{"formula": "fluorite-type cobalt disilicide", "sg": "Fm-3m, cubic", "case": "(111)-plane biaxial strain: -1.5%, cell clamped out of plane", "xc": "SevenNet-l3i5 (machine-learned potential)", "remark": "without LO-TO splitting", "top zone-centre optical mode [1/cm]": 322}
{"formula": "SnCs2PCl", "sg": "P-6m2, hexagonal", "xc": "PET-OMat-S (machine-learned potential)", "remark": "without LO-TO splitting", "top zone-centre optical mode [1/cm]": 212}
{"formula": "ReSSe", "sg": "R3m, rhombohedral", "xc": "optB88-vdW", "remark": "without LO-TO splitting", "top zone-centre optical mode [1/cm]": 352}
{"formula": "ordered Sn0.25Si0.25Ge0.5", "sg": "P-4m2, tetragonal", "xc": "GFN1-xTB (tight binding)", "remark": "without LO-TO splitting", "top zone-centre optical mode [1/cm]": 331}
{"formula": "Al2ScInN4", "sg": "Pm, monoclinic", "xc": "PET-OMat-S (machine-learned potential)", "remark": "without LO-TO splitting", "top zone-centre optical mode [1/cm]": 692}
{"formula": "PdIrSi2", "sg": "P21/m, monoclinic", "xc": "SevenNet-l3i5 (machine-learned potential)", "remark": "without LO-TO splitting", "top zone-centre optical mode [1/cm]": 390}
{"formula": "ordered Hf0.5Zr0.5O2", "sg": "P-4m2, tetragonal", "xc": "LDA", "remark": "without LO-TO splitting", "top zone-centre optical mode [1/cm]": 672}
{"formula": "Co2Pt3Ni3", "sg": "Pmmm", "xc": "MACE-MPA-0 (machine-learned potential)", "remark": "without LO-TO splitting", "top zone-centre optical mode [1/cm]": 226}
{"formula": "InS", "sg": "C2/m", "xc": "PET-OMat-S+D3(BJ) (machine-learned potential)", "remark": "without LO-TO splitting", "top zone-centre optical mode [1/cm]": 287, "measured": "InS (Pnnm): highest zone-centre phonon = 317.6 cm⁻¹ (single crystal, 300 K, Raman scattering)"}
{"formula": "ordered MgS0.5Se0.5", "sg": "P3m1, trigonal", "case": "-1% strain applied along the [0001] axis", "xc": "PBEsol", "remark": "without LO-TO splitting", "top zone-centre optical mode [1/cm]": 332}
{"formula": "zirconium ditelluride (ZrTe2)", "sg": "P-3m1, trigonal", "case": "(0001)-plane biaxial strain: +0.75%", "xc": "LDA", "remark": "without LO-TO splitting", "top zone-centre optical mode [1/cm]": 220}
{"formula": "ReSTe", "sg": "P63mc, hexagonal", "xc": "PBE+D3(BJ)", "remark": "without LO-TO splitting", "top zone-centre optical mode [1/cm]": 379}
{"formula": "TiRuCN", "sg": "P63mc, hexagonal", "xc": "MACE-MPA-0 (machine-learned potential)", "remark": "without LO-TO splitting", "top zone-centre optical mode [1/cm]": 460}
{"formula": "dhcp Al", "sg": "P63/mmc", "case": "+1% biaxial strain in the (0001) plane", "xc": "CHGNet 0.3.0 (machine-learned potential)", "remark": "without LO-TO splitting", "top zone-centre optical mode [1/cm]": 137}
{"formula": "Mn2PtMo", "sg": "F-43m, cubic", "xc": "MACE-MPA-0 (machine-learned potential)", "remark": "without LO-TO splitting", "top zone-centre optical mode [1/cm]": 169}
{"formula": "FeBr2", "case": "sheet", "xc": "RPBE", "remark": "without LO-TO splitting", "top zone-centre optical mode [1/cm]": 212}
{"formula": "Al3SbAs2", "sg": "P3m1, trigonal", "xc": "PBE", "remark": "without LO-TO splitting", "top zone-centre optical mode [1/cm]": 358}
{"formula": "silicon carbide (SiC)", "sg": "Pnnm, orthorhombic", "xc": "SevenNet-l3i5 (machine-learned potential)", "remark": "without LO-TO splitting", "top zone-centre optical mode [1/cm]": 821, "measured": "SiC (3-layer polytype, F-43m): highest zone-centre phonon = 795 cm⁻¹ (Raman)"}
{"formula": "SnHf3O8", "sg": "P-4m2, tetragonal", "xc": "PBEsol", "remark": "without LO-TO splitting", "top zone-centre optical mode [1/cm]": 682}
{"formula": "Ni2Co2RuSi10", "sg": "R-3m, rhombohedral", "xc": "SevenNet-l3i5 (machine-learned potential)", "remark": "without LO-TO splitting", "top zone-centre optical mode [1/cm]": 431}
{"formula": "rock-salt PbSe", "sg": "Fm-3m", "case": "+1.6% biaxial strain in the (001) plane", "xc": "PW91", "remark": "without LO-TO splitting", "top zone-centre optical mode [1/cm]": 44, "measured": "unstrained PbSe (Fm-3m): zone-centre TO phonon = 5.4 meV (far-infrared reflection)"}
{"formula": "HfSnO2S", "sg": "P4/mmm, tetragonal", "xc": "SevenNet-0 (machine-learned potential)", "remark": "without LO-TO splitting", "top zone-centre optical mode [1/cm]": 466}
{"formula": "Ru2WTa", "sg": "Pmmm, orthorhombic", "xc": "MACE-MPA-0 (machine-learned potential)", "remark": "without LO-TO splitting", "top zone-centre optical mode [1/cm]": 182}
{"formula": "ZrAl2SrO6", "sg": "R32, rhombohedral", "xc": "SevenNet-l3i5 (machine-learned potential)", "remark": "without LO-TO splitting", "top zone-centre optical mode [1/cm]": 752}
{"formula": "high quartz (silicon dioxide)", "case": "(0001)-plane biaxial strain: +2.4%", "xc": "PBE", "remark": "without LO-TO splitting", "top zone-centre optical mode [1/cm]": 1136, "measured": "unstrained SiO2 (P42/mnm): highest zone-centre phonon = 966.2 cm⁻¹ (Raman)"}
{"formula": "PbSi5N8", "sg": "R-3m, rhombohedral", "xc": "MACE-MPA-0+D3(BJ) (machine-learned potential)", "remark": "without LO-TO splitting", "top zone-centre optical mode [1/cm]": 854}
{"formula": "ZnSrCs2Br6", "sg": "I4/m, tetragonal", "xc": "PET-OMat-S+D3(BJ) (machine-learned potential)", "remark": "without LO-TO splitting", "top zone-centre optical mode [1/cm]": 172}
{"formula": "chalcopyrite copper indium diselenide", "sg": "I-42d, tetragonal", "xc": "revPBE+D3", "remark": "without LO-TO splitting", "top zone-centre optical mode [1/cm]": 225, "measured": "highest zone-centre phonon = 212 cm⁻¹ (unpolarised far-infrared reflectivity)"}
{"formula": "hafnia (HfO2)", "sg": "P42/nmc, tetragonal", "case": "(001)-plane biaxial strain: -1.6%", "xc": "PBEsol", "remark": "without LO-TO splitting", "top zone-centre optical mode [1/cm]": 708, "measured": "unstrained HfO2 (P21/c): highest zone-centre phonon = 773 cm⁻¹ (Raman scattering)"}
{"formula": "Al4InAsSb4", "sg": "R3m, rhombohedral", "xc": "MACE-MPA-0 (machine-learned potential)", "remark": "without LO-TO splitting", "top zone-centre optical mode [1/cm]": 312}
{"formula": "C11b niobium disilicide", "case": "(001)-plane biaxial strain: +1%, cell clamped out of plane", "xc": "PET-OMat-S (machine-learned potential)", "remark": "without LO-TO splitting", "top zone-centre optical mode [1/cm]": 325}
{"formula": "alabandite (manganese(II) sulfide)", "xc": "PBE", "remark": "not the ground state; without LO-TO splitting", "top zone-centre optical mode [1/cm]": 228, "measured": "highest zone-centre phonon = 185 cm⁻¹ (rock salt, infrared reflectance)"}